DFT results

According to DFT (r2SCAN), BaMg₂Si₂ (space group I4/mmm, #139) (remark: metallic, and in good metals electrons carry most of the heat) has a κe (Wiedemann–Franz, 300 K) of 11 W m-1 K-1, a B/G of 1.18, a longitudinal speed of sound of 5.80 km/s, a transverse acoustic velocity of 3.66 km/s, a mean acoustic wave velocity of 4.03 km/s, a Debye temperature of 417 K and a minimum lattice thermal conductivity of 0.88 W m-1 K-1.

At the DFT (r2SCAN) level, ordered Hf₀.₅Zr₀.₅Zn (space group P4/mmm, #123) (remark: metallic, and in good metals electrons carry most of the heat) shows a κe (Wiedemann–Franz, 300 K) of 31 W m-1 K-1, a B/G of 2.19, a longitudinal speed of sound of 4.57 km/s, a transverse acoustic velocity of 2.43 km/s, a mean acoustic wave velocity of 2.72 km/s, a Debye temperature of 309 K and a minimum lattice thermal conductivity of 0.77 W m-1 K-1.

At the DFT (r2SCAN) level, InIrRhZr (space group I-4m2, #119) (remark: metallic, and in good metals electrons carry most of the heat) shows a κe (Wiedemann–Franz, 300 K) of 67 W m-1 K-1, a B/G of 2.27, a longitudinal speed of sound of 5.05 km/s, a transverse acoustic velocity of 2.66 km/s, a mean acoustic wave velocity of 2.98 km/s, a Debye temperature of 345 K and a minimum lattice thermal conductivity of 0.87 W m-1 K-1.

According to DFT (r2SCAN), Al₃Mg₂Rh (space group P6₃/mmc, #194) (remark: metallic, and in good metals electrons carry most of the heat) has a κe (Wiedemann–Franz, 300 K) of 38 W m-1 K-1, a B/G of 1.82, a longitudinal speed of sound of 6.67 km/s, a transverse acoustic velocity of 3.76 km/s, a mean acoustic wave velocity of 4.18 km/s, a Debye temperature of 487 K and a minimum lattice thermal conductivity of 1.2 W m-1 K-1.

According to DFT (r2SCAN), SrPdZn (space group Pnma) (remark: metallic, and in good metals electrons carry most of the heat) has a κe (Wiedemann–Franz, 300 K) of 47 W m-1 K-1, a B/G of 2.45, a longitudinal speed of sound of 3.75 km/s, a transverse acoustic velocity of 1.93 km/s, a mean acoustic wave velocity of 2.16 km/s, a Debye temperature of 229 K and a minimum lattice thermal conductivity of 0.54 W m-1 K-1.

Experiment gives NV (Fm-3m) a Debye temperature of 420 K (calorimetric). At the DFT (r2SCAN) level, WC-type NV (remark: metallic, and in good metals electrons carry most of the heat) shows a κe (Wiedemann–Franz, 300 K) of 37 W m-1 K-1, a B/G of 1.28, a longitudinal speed of sound of 10.7 km/s, a transverse acoustic velocity of 6.62 km/s, a mean acoustic wave velocity of 7.31 km/s, a Debye temperature of 1066 K and a minimum lattice thermal conductivity of 3.2 W m-1 K-1.

At the DFT (r2SCAN) level, VMo2C2 (space group R-3m) (remark: metallic, and in good metals electrons carry most of the heat) shows a κe (Wiedemann–Franz, 300 K) of 25 W m-1 K-1, a B/G of 2.31, a longitudinal speed of sound of 7.58 km/s, a transverse acoustic velocity of 3.97 km/s, a mean acoustic wave velocity of 4.44 km/s, a Debye temperature of 594 K and a minimum lattice thermal conductivity of 1.7 W m-1 K-1.

As measured, Al3Ti (I4/mmm) has a Debye temperature of 681 K (single crystal, 295 K, from elastic constants, ultrasonic velocities). According to DFT (r2SCAN), D022 Al₃Ti (remark: metallic, and in good metals electrons carry most of the heat) has a κe (Wiedemann–Franz, 300 K) of 77 W m-1 K-1, a B/G of 1.19, a longitudinal speed of sound of 8.48 km/s, a transverse acoustic velocity of 5.34 km/s, a mean acoustic wave velocity of 5.88 km/s, a Debye temperature of 700 K and a minimum lattice thermal conductivity of 1.7 W m-1 K-1.

According to DFT (r2SCAN), ScMoB2 (space group Amm2) (remark: metallic, and in good metals electrons carry most of the heat) has a κe (Wiedemann–Franz, 300 K) of 46 W m-1 K-1, a B/G of 1.21, a longitudinal speed of sound of 8.54 km/s, a transverse acoustic velocity of 5.35 km/s, a mean acoustic wave velocity of 5.89 km/s, a Debye temperature of 779 K and a minimum lattice thermal conductivity of 2.1 W m-1 K-1.

At the DFT (r2SCAN) level, Zr4RhGe (space group I422) (remark: metallic, and in good metals electrons carry most of the heat) shows a κe (Wiedemann–Franz, 300 K) of 7.2 W m-1 K-1, a B/G of 3.63, a longitudinal speed of sound of 4.85 km/s, a transverse acoustic velocity of 2.18 km/s, a mean acoustic wave velocity of 2.46 km/s, a Debye temperature of 270 K and a minimum lattice thermal conductivity of 0.70 W m-1 K-1.

At the DFT (r2SCAN) level, AgGeY₂ (space group Amm2, #38) (remark: metallic, and in good metals electrons carry most of the heat) shows a κe (Wiedemann–Franz, 300 K) of 17 W m-1 K-1, a B/G of 1.72, a longitudinal speed of sound of 4.69 km/s, a transverse acoustic velocity of 2.69 km/s, a mean acoustic wave velocity of 2.99 km/s, a Debye temperature of 307 K and a minimum lattice thermal conductivity of 0.67 W m-1 K-1.

At the DFT (r2SCAN) level, Ir₃V (space group P6₃/mmc, #194) (remark: metallic, and in good metals electrons carry most of the heat) shows a κe (Wiedemann–Franz, 300 K) of 61 W m-1 K-1, a B/G of 1.72, a longitudinal speed of sound of 5.73 km/s, a transverse acoustic velocity of 3.28 km/s, a mean acoustic wave velocity of 3.65 km/s, a Debye temperature of 453 K and a minimum lattice thermal conductivity of 1.2 W m-1 K-1.

According to DFT (r2SCAN), BaCu₂Ni₃ (space group P6/mmm, #191) (remark: metallic, and in good metals electrons carry most of the heat) has a κe (Wiedemann–Franz, 300 K) of 31 W m-1 K-1, a B/G of 2.41, a longitudinal speed of sound of 4.51 km/s, a transverse acoustic velocity of 2.33 km/s, a mean acoustic wave velocity of 2.61 km/s, a Debye temperature of 313 K and a minimum lattice thermal conductivity of 0.83 W m-1 K-1.

At the DFT (r2SCAN) level, AlMo (space group P4/nmm, #129) (remark: metallic, and in good metals electrons carry most of the heat) shows a κe (Wiedemann–Franz, 300 K) of 50 W m-1 K-1, a B/G of 1.61, a longitudinal speed of sound of 6.98 km/s, a transverse acoustic velocity of 4.07 km/s, a mean acoustic wave velocity of 4.52 km/s, a Debye temperature of 542 K and a minimum lattice thermal conductivity of 1.4 W m-1 K-1.

According to DFT (r2SCAN), Al₄Ga₃Sr₂Zn (space group P-4m2, #115) (remark: metallic, and in good metals electrons carry most of the heat) has a κe (Wiedemann–Franz, 300 K) of 33 W m-1 K-1, a B/G of 1.72, a longitudinal speed of sound of 4.92 km/s, a transverse acoustic velocity of 2.81 km/s, a mean acoustic wave velocity of 3.13 km/s, a Debye temperature of 338 K and a minimum lattice thermal conductivity of 0.77 W m-1 K-1.

According to DFT (r2SCAN), B₄C₃Ni₄Y₃ (space group I4/mmm, #139) (remark: metallic, and in good metals electrons carry most of the heat) has a κe (Wiedemann–Franz, 300 K) of 22 W m-1 K-1, a B/G of 2.01, a longitudinal speed of sound of 7.04 km/s, a transverse acoustic velocity of 3.85 km/s, a mean acoustic wave velocity of 4.30 km/s, a Debye temperature of 567 K and a minimum lattice thermal conductivity of 1.6 W m-1 K-1.